Calculated properties

VTa2N3 (P3, No. 143) by PET-OMAD-S (machine-learned potential) -> bulk elastic modulus 302 GPa
ordered BiSbTe2.5Se0.5 (Cm, No. 8), freestanding sheet, 1-layer-thick film by LDA (remark: doubtful) -> CBM depth below vacuum 4.70 eV
Ru3PrC2 (P6/mmm, No. 191) by CHGNet 0.3.0 (machine-learned potential) -> atomic volume 13.1 Å3/atom
IrRuO4 (Cmmm, No. 65), neutral Ir vacancy (VIr), 24-atom supercell at -1.5% (100) epitaxial strain ({110} in tetragonal indexing), pure-element chemical potentials by SevenNet-l3i5 (machine-learned potential) -> formation energy 2.38 eV
NbMoWS6 (P1) by vdW-DF (remark: doubtful) -> electronic density of states near the Fermi level (within about 0.4 eV) 0.329 states/eV per atom
ordered Sn0.5Ge0.25Si0.25 (Cm, No. 8) by SevenNet-l3i5 (machine-learned potential) -> enthalpy of mixing ΔH_mix from the R3m end members Ge3Si and Sn3Si -7.071 meV per atom
ZnGaScO4 (11-20) (R3m, No. 160), 8.2 Å thick film by HSE03 -> calculated direct band gap 4.002 eV
Ga2SeS, neutral Ga vacancy (next to 1 Ga, 2 S and 1 Se) in a sheet, 36-atom cell by HSE06@PBE (remark: doubtful) -> ionisation energy 6.21 eV
Pt3NiO8 (P-3m1, No. 164) by rev-vdW-DF2 -> highest Γ-point phonon frequency of the simulation cell 591.5 cm-1, enthalpy of mixing ΔH_mix from the P-3m1 end members NiO2 and PtO2 15.59 meV per atom, reciprocal of the direction-averaged inverse hole effective mass 2.424 mₑ
Ti4MoN5 (C2/m), S substituting for N (next to 2 Mo and 4 Ti), 1 in 15 by PET-OMAD-S (machine-learned potential) -> ΔE_sub 1.97 eV
In2Cu2AuNi (11-20) (P3m1, No. 156), 6.6 Å thick film by LDA -> work function φ 4.73 eV
TiHf2C3 (010) (Immm, No. 71), 6.8 Å thick film by r2SCAN -> work function φ 4.02 eV
SnGe2SeTe2 (P3m1, No. 156), neutral Sn vacancy (VSn), periodic cell with 24 atoms by rSCAN -> calculated largest gap near EF 0.395 eV, calculated electronic gap between occupied and empty levels 0.000 eV
PdPtSi (I-4m2, No. 119), neutral O interstitial defect (O_i), +3% biaxial (001) strain, 24-atom supercell, elemental reference states by PBEsol -> formation energy 0.14 eV
ordered Hf0.125Ti0.875Si (Pm, No. 6), neutral H interstitial defect (H_i), periodic cell with 32 atoms by r2SCAN -> electronic density of states near the Fermi level (within about 0.4 eV) 0.354 states/eV per atom
Ti4TaNbRu6 (I4mm), neutral Ta-on-Ru antisite (next to 2 Nb and 6 Ti), 24-atom cell, from the pure elements by PET-MAD-S 1.6 (machine-learned potential) -> formation energy 1.34 eV
BiSb5Se9, sheet by PBEsol -> formation energy -0.26 eV atom⁻¹
Si4GeSn3 (Cm), As substituting for Ge, 1 in 4 by PBE -> ΔE_sub 0.38 eV
ordered Mg0.5Cd0.5Se (11-20) (R3m, No. 160), 8.6 Å thick film by PBE -> surface formation energy 0.34 J/m²
SnGaMn (P4/nmm, No. 129) by MACE-MPA-0 (machine-learned potential) (remark: without LO-TO splitting) -> highest phonon wavenumber at q = 0 (without LO–TO splitting) 177 cm-1
L12 PtCu3 by MACE-MPA-0 (machine-learned potential) -> formation energy -0.14 eV atom⁻¹; vs experiment: formation enthalpy = -43.19 kJ/mol (powder, direct synthesis calorimetry)
O3-CoNaO2 (11-20), 7.2 Å thick film by r2SCAN+rVV10 -> CBM depth below vacuum 3.26 eV
Zn3AlGaO6 (R3m), neutral O vacancy (site 6 of 6), 33-atom cell by HSE06@PBE -> calculated largest gap near EF 2.502 eV, calculated electronic gap between occupied and empty levels 2.502 eV
ZrSiS (P4/nmm, No. 129), neutral native S interstitial (S_i), 24-atom simulation cell, -2.4% equibiaxial strain parallel to (001) by PBEsol -> largest atomic shift in the host crystal 1.703 Å
NbTaO5 (Pm, No. 6), N replacing O (NO) (next to 2 Ta), site fraction 1/20 by SevenNet-0+D3(BJ) (machine-learned potential) -> ΔE_sub 4.89 eV
ordered Al0.5In0.5Sb (P4/mmm, No. 123) by RPBE (remark: doubtful: it includes the strain energy of another functional's geometry) -> enthalpy of mixing ΔH_mix from the Fm-3m end members InSb and AlSb 41.35 meV per atom
VTaC2 (R-3m), (10-10) surface, 5.2 Å film by LDA -> electronic density of states near the Fermi level (within about 0.2 eV) 0.515 states/eV per atom
Hf2MgO5 (010) (Cmcm, No. 63), 10.3 Å thick film by PBE -> average nearest-neighbor distance ⟨dNN⟩ 1.991 Å, separation of the film's two opposite outermost atomic planes 9.684 Å, shortest interatomic contact 1.885 Å
ordered Nb0.8Ta0.2C (Amm2, No. 38) by PBE -> electronic density of states near the Fermi level (within about 0.4 eV) 0.767 states/eV per atom
Mo2FeRbO8 (10-10) (P-3m1, No. 164), 9.7 Å thick film by PET-OMat-S (machine-learned potential) -> surface formation energy 1.77 J/m²
NbTiO4 (P-421m, No. 113) by MACE-MPA-0 (machine-learned potential) (remark: without LO-TO splitting) -> highest phonon wavenumber at q = 0 (without LO–TO splitting) 580 cm-1
ordered InGa0.5Al0.5O3 (P-6m2, No. 187), neutral O vacancy (VO) (next to 3 Al), 30-atom cell, chemical potentials of the pure elements by PBE+D3(BJ) (remark: doubtful: it includes the strain energy of another functional's geometry) -> formation energy 6.35 eV